Computed values

Sr2MgH6 [P-3m1, No. 164]
functional: r2SCAN meta-GGA
density: 3.145 g/cm³
average nearest-neighbour interatomic distance: 2.078 Å
cell length a: 5.469 Å
unit-cell parameter c: 4.190 Å
average distance d_avg from Sr to the 12 nearest atoms: 2.654 Å
observed: a = 5.561, c = 4.171 Å (293 K, powder diffraction)

BaZn2Ge2O7 [Cmcm]
functional: r2SCAN meta-GGA
density: 4.790 g/cm³
average nearest-neighbour interatomic distance: 1.858 Å
cell length a: 13.27 Å
lattice constant b: 8.201 Å
unit-cell parameter c: 6.695 Å
average distance d_avg from Ge to the 4 nearest atoms: 1.762 Å